Computed values

crystal  symmetry  case  method  remark  result  observed
BeZnSeTe  P3m1  +1.5% biaxial strain in the (0001) plane  GGA-PBEsol  -  a-axis lattice constant 4.016 angstrom; c 6.533 angstrom; ρ 5.113 g cm⁻³; average nearest-neighbour interatomic distance 2.413 angstrom; minimum first-shell distance around Te 2.432 angstrom; longest Te–X distance (X = first-shell neighbor) 2.552 angstrom  -
NaZnVO4  Cmcm  -  r²SCAN  -  calculated E$_{CBM}$ − E$_{VBM}$ over the mesh k-points only (may exceed the true E$_{g}$, taken as 0 if below 0.1 eV) 3.37 eV  -
PtNi3Ge4  Pm  +4.5% biaxial strain in the (001) plane, other dimensions held  PET-OMat-S (machine-learned potential)  -  ΔE vs. the undeformed cell 50.34 meV atom⁻¹; mean in-plane stress σ$_{∥}$ (positive = tensile) 11.02 GPa  -
Mg3Zn2S5  Immm  -3% uniaxial strain along [010], other dimensions held  GGA-PBE  -  calculated band gap 1.11 eV  -
LaY$_{2}$AlO$_{6}$  P3m1  -  GGA-PBEsol  -  ρ 5.686 g cm⁻³; average nearest-neighbour interatomic distance 2.178 angstrom; a-axis lattice constant 3.616 angstrom; c 11.34 angstrom; mean Al-site bond distance (CN = 4) 2.039 angstrom  -
Al₂BiFeO₆  #146  -  GGA-PBEsol  not the ground state  enthalpy of formation -2.05 eV/atom  -
Ta$_{2}$Mo$_{2}$O$_{11}$  R$\bar{3}$m  +0.75% uniaxial strain along [11-20]  PBE+D3(BJ)  -  ΔE vs. the undeformed cell 0.302 meV atom⁻¹; uniaxial stress (+ tensile, − compressive) 0.860 GPa  -
Zn$_{4}$GeSiO$_{8}$  I$\bar{4}$  -  GGA-PBEsol  -  directional harmonic mean hole mass ⟨1/m$_{h}$*⟩⁻¹ 2.780 m_e  -
Pt$_{4}$S$_{3}$Se$_{3}$Te$_{2}$  Pm  +1.5% uniaxial strain along [100]  vdW-DF-C09  doubtful  density of states N(E) averaged over approximately E$_{F}$ ± 0.4 eV 0.264 states/eV per atom  -
CaTi$_{2}$Pb$_{2}$  P4/nmm  at 8 GPa  PET-OMAD-S (machine-learned potential)  -  volume 22.6 Å³ per atom  -
Ti$_{2}$TaC$_{2}$N  I4mm  -  GGA-PBE  -  density of states N(E) averaged over approximately E$_{F}$ ± 0.2 eV 0.342 states/eV per atom  -
GaSe  I4/mcm  +2.4% uniaxial strain along [110]  MACE-MPA-0 (machine-learned potential)  -  volume 24.7 Å³ per atom  unstrained GaSe (P63/mmc): volume 24.13 Å³/atom (diffraction)
Ti$_{4}$Sn$_{2}$CN  P$\bar{3}$m1  -  SCAN  doubtful: it includes the strain energy of another functional's geometry  enthalpy of formation -1.02 eV/atom  -
TlScTe$_{2}$  P4/mmm  -  PET-OMat-S (machine-learned potential)  -  lowest ω$_{opt}$(Γ) (< 0 if imaginary) -122.9 cm⁻¹  -
antifluorite Mg$_{2}$Pb  -  -  GGA-PBEsol  -  ρ 5.330 g cm⁻³; average nearest-neighbour interatomic distance 2.958 angstrom; a-axis lattice constant 6.831 angstrom; mean Pb-site bond distance (CN = 8) 2.958 angstrom  density 5.1 g/cm³ (antifluorite), a = 6.85 Å (antifluorite)
SnSi$_{4}$C$_{5}$  P3m1  -2.4% biaxial strain in the (0001) plane  PET-OMat-S (machine-learned potential)  -  volume 11.1 Å³ per atom  -